Simulation summary

Crystal & Symmetry & Case & Theory & Remark & Result & measured \\
\hline
PbK2PCl (100) & Cmmm, #65 & 6.5 Å thick film & DFT-LDA & - & surface energy σ 0.15 J m⁻² & - \\
wurtzite ZnSe(10-10) slab & P6$_3$mc & 6.9 Å film & GGA-PBEsol & - & surface energy σ 0.36 J m⁻² & ZnSe (F-43m): surface energy 0.6 J/m² ((110) face, fracture energy, fracture experiments) \\
orthorhombic Ti$_4$Si$_3$Ge & Pmmm & - & WC & - & mean density of states in a window of roughly ±0.4 eV centred on E$_F$ 0.619 states/eV per atom & - \\
C15 CaAl$_2$ & Fd-3m & cadmium-on-aluminum substitution, 1 in 32 & r²SCAN & - & a-axis length 7.999 Å; ⟨d$_{NN}$⟩ (dopant site, 6-fold coordination) 2.868 Å; volume change per atom 0.520 % & - \\
hexagonal Pt$_2$BiSn & P-6m2 & - & r²SCAN & - & mean density of states in a window of roughly ±0.4 eV centred on E$_F$ 0.401 states/eV per atom & - \\
orthorhombic Sn$_3$GeO$_8$ & Pmmm & - & PBEsol+D3(BJ) & - & calculated largest gap near E$_F$ 0.795 eV; calculated electronic gap between occupied and empty levels 0.795 eV & - \\
monoclinic TiNbSi$_4$(010) slab & P2$_1$/m & 7.1 Å film & r2SCAN+rVV10 & doubtful: it includes the strain energy of another functional's geometry & surface energy σ 1.75 J m⁻² & - \\
fluorite CdF2 & Fm-3m & Bi substituting for Cd, 1 in 8 & DFT-LDA & - & calculated largest gap near E$_F$ 3.178 eV; calculated electronic gap between occupied and empty levels 0.000 eV & undoped CdF2 (Fm-3m): band gap 7.8 eV (an indirect gap, at an unstated temperature) \\
trigonal In$_2$PAs(11-20) slab & P3m1 & 4.3 Å film & MACE-MPA-0+D3(BJ) (machine-learned potential) & - & surface energy σ 0.60 J m⁻² & - \\
tetragonal RuCoPtNi(110) slab & P4mm & 3.7 Å film & r²SCAN & doubtful & total magnetic moment per atom 1.06 μB/atom & - \\
tetragonal MgPbO$_2$ & P4mm & isolated sheet, 2 layers & rev-vdW-DF2 & doubtful & ionization potential 4.69 eV & - \\
trigonal TaNbAsP & P3m1 & - & MACE-MPA-0 (machine-learned potential) & - & cell volume per atom 16.3 A^3/atom & - \\